Compound & Symmetry & System & Functional & Remark & Highest optical phonon frequency at Γ [cm^-1] & lab value \\
\hline
Ta3NbC4 & Cmmm & - & MACE-MPA-0 (machine-learned potential) & without LO-TO splitting & 681 & - \\
SnSi7C8 & Cm & - & PET-OMat-S+D3(BJ) (machine-learned potential) & without LO-TO splitting & 929 & - \\
InAuO & P4/mmm & - & GGA-PBEsol & without LO-TO splitting & 282 & - \\
gallium(III) nitride & - & two-dimensional structure & r2SCAN meta-GGA & without LO-TO splitting & 733 & - \\
TlIn$_2$P$_3$ & P3m1 & - & GGA-PBEsol & without LO-TO splitting & 321 & - \\
TiTaW & Imma & - & EAM (force field) & without LO-TO splitting & 443 & - \\
Ru$_2$CoNi & P2/m & - & PET-OMat-S (machine-learned potential) & without LO-TO splitting & 269 & - \\
NaCl-type yttrium arsenide & - & - & GGA-PBE & without LO-TO splitting & 177 & - \\
B2 HfRu & Pm-3m & - & MACE-MPA-0 (machine-learned potential) & without LO-TO splitting & 146 & - \\
chalcopyrite cadmium silicon phosphide & - & lattice fixed to that of CdSiAs$_2$ & GGA-PBEsol & without LO-TO splitting & 399 & - \\
tetragonal YOCl & P4/nmm & - & GGA-PBE & without LO-TO splitting & 504 & - \\
Ta$_2$NbN$_3$ & R32 & - & SevenNet-l3i5 (machine-learned potential) & without LO-TO splitting & 568 & - \\
BaSrBi2Sb2 & Cm & - & PET-OMAD-S (machine-learned potential) & without LO-TO splitting & 122 & - \\
VTi$_2$NiSi$_4$ & Pm & - & PET-OMat-S (machine-learned potential) & without LO-TO splitting & 458 & - \\
rock-salt scandium mononitride & - & - & GGA-PBE & without LO-TO splitting & 283 & ScN (Fm-3m): highest zone-centre phonon 340.7 cm⁻¹ (film, spectroscopic ellipsometry) \\
CsVBr$_3$ & P6$_3$/mmc & +1.5% (10-10) biaxial strain & r2SCAN meta-GGA & not the ground state; without LO-TO splitting & 266 & - \\
Ca$_3$NF$_3$ & Pm-3m & - & PET-MAD-S 1.6 (machine-learned potential) & without LO-TO splitting & 378 & - \\
delafossite CuInO2 & R-3m & - & GGA-PBEsol & without LO-TO splitting & 656 & highest zone-centre phonon 678 cm⁻¹ (3-layer polytype, powder, Raman) \\
InGaS2 & P-6m2 & - & PBE+D3(BJ) & without LO-TO splitting & 332 & - \\
Na$_3$AgO & Pm-3m & -0.8% (001) biaxial strain & GGA-PBEsol & without LO-TO splitting & 362 & - \\
tetragonal germania & - & - & rigid-ion Morse (force field) & without LO-TO splitting & 974 & highest zone-centre phonon 873 cm⁻¹ (rutile-type, 300 K, micro-Raman spectroscopy) \\
NiAl$_2$ & P-3m1 & - & PET-MAD-S 1.6 (machine-learned potential) & without LO-TO splitting & 382 & - \\
cadmium germanium nitride & P3m1 & - & PET-OMat-S (machine-learned potential) & without LO-TO splitting & 794 & - \\
ordered Al$_{0.2}$Ga$_{0.8}$As & R3m & - & GFN1-xTB (tight binding) & without LO-TO splitting & 332 & - \\